First-principles data

LiAl₂VN₄ [Pmn2₁] | r2SCAN | mean atomic volume 11 A^3/atom
Na₄HgSb₂ [R3̄m] | r2SCAN+rVV10 | enthalpy of formation -0.4 eV per atom
Li2ScH4 [R-3m] | r2SCAN | enthalpy of formation -0.5 eV per atom
La₃Cu₂ [P4/mbm] | r2SCAN | magnetization M 0.0 μ_B/atom
BaMg₂Ag₄Si₂ [P4/mmm] | PBEsol | electrical resistivity of a square nanowire 8 nm wide at room temperature 28.5 uOhm cm
Sr₃CuZnN₃ [I4mm] | r2SCAN | crystal density 4.87 g cm⁻³ | E_compound − E_competing phases 58 meV per atom | energy of cohesion 3.74 eV per atom
O1-lithium titanium disulfide | vdW-DF3-opt2 | enthalpy of formation -1.6 eV per atom
Pb₂NbW₂O₈ [Pmmm] | r2SCAN, from the Fermi surface | average Drude plasma frequency 4.02 eV
Na₂CaPdBi₄ [P4/nmm] | r2SCAN+rVV10 | crystal density 7.99 g cm⁻³ | E_compound − E_competing phases 21 meV per atom | energy of cohesion 2.88 eV per atom | electronic DOS g(E_F) 0.44 per eV per atom
LiNiZn [Cmmm] | r2SCAN | magnetization M 0.0 μ_B/atom
dilithium phosphate [Pmn2₁] | r2SCAN, for one domain at 0 K | abs(d_33) 23.6 pC/N
Rb₃SbTe₃ [R3m], temperature: 300 | Boltzmann equation in PET-MAD (on a structure that the potential relaxed and DFT didn't) | directionally averaged lattice contribution to the thermal conductivity at room temperature (MLFF + BTE) 0.40 W/(m K) | lattice thermal conductivity (LTC) along the highest-LTC direction, MLFF-based BTE, 300 K 0.50 W/(m K) | lowest principal lattice thermal conductivity (LTC) at room temperature from a phonon BTE calculation with a machine learning potential (MLP) 0.30 W/(m K) | ratio of largest to smallest principal lattice thermal conductivity at room temperature from the phonon Boltzmann equation with a machine-learnt potential 1.73 | mean phonon thermal conductivity κ_ph at room temperature for isotopically pure material (Boltzmann transport, machine-learned force field) 0.40 W/(m K) | avg. phonon linewidth/frequency (300 K, BTE, ML potential) 4.6 %
TaNiGe [Pnma], element: Ge | r2SCAN, harmonic | 1D u_rms(Ge) at 298 K (r2SCAN) 0.068 Å
YPt2Sn [P63/mmc] | r2SCAN | enthalpy of formation -1.1 eV per atom
Mg₂Pd₅CdBi₂ [R3m] | r2SCAN | magnetization M 0.0 μ_B/atom
tritellurium dichloride [P2₁/c] | an independent-particle absorption spectrum (r2SCAN+D4, shifted to HSE06's gap) (remark: by direct transitions alone, 0.07 eV above the indirect gap) | photon energy at which the absorption coefficient reaches 1 μm⁻¹ 2.03 eV
ThNiGe [F4̄3m] | r2SCAN | magnetization M 0.0 μ_B/atom
lanthanum(III) fluoride [P6₃/mmc] | PBEsol | calculated minimum direct band gap 6.12 eV [experiment: LaF3 (P-3c1): optical gap 10.1 eV (295 K, synchrotron VUV absorption edge)]
SrMg₄Sb₂Te₂ [P3̄m1] | r2SCAN, averaged at 300 K | average hole effective mass 0.99 m_e
Pt₂Cu₂Zn [I4/mmm] | r2SCAN | magnetization M 0.0 μ_B/atom
MgGa₂Te₄ [I4̄] | HSE06 | calculated electronic band gap 2.2 eV
Rb₂RhH₅ [P4/mmm] | HSE06 | calculated minimum direct band gap 2.14 eV
BaCdAsH [P3m1], start: r²SCAN | derived from G0W0 from r2SCAN | distance of the one-shot GW band gap from 1.7 eV 0.07 eV
LaTiNbO6 [Pna21] | r2SCAN | crystal density 5.50 g cm⁻³ | E_compound − E_competing phases -3 meV per atom | energy of cohesion 6.96 eV per atom
NaBa2TcH6 [Fm-3m] | r2SCAN | mean atomic volume 14 A^3/atom
NaTlO₂ [R3̄m] | r2SCAN | compression modulus 89 GPa
SrMgH₄ [Cmc2₁] | r2SCAN+rVV10 | magnetization M 0.0 μ_B/atom
Sc2Mg2Cd3Zn [P-4m2] | r2SCAN | mean atomic volume 20 A^3/atom
CrBO3 [R-3c] | r2SCAN+U+rVV10 | calculated electronic band gap 3.0 eV
La₂ZnGe₆ [Amm2] | r2SCAN, from the Fermi surface | average Drude plasma frequency 3.63 eV
CaLuRhPt [F4̄3m] | r2SCAN | enthalpy of formation -0.9 eV per atom
HfRh₂Pd [P4/mmm], wavelength: 633, thickness: 10 | PBEsol, from the optical spectrum | conduction-electron plasma energy 5.40 eV